Calculated properties

According to DFT (PBEsol), wurtzite BP (space group P63mc) has a volume of 11.5 Å³ per atom. Experimentally, BP (F-43m) has a volume of 11.68 Å³/atom (diffraction). According to HSE06 hybrid DFT, Cs2Ag2SeTe (space group P-6m2, No. 187) has a mean electron effective mass of 0.15 electron masses.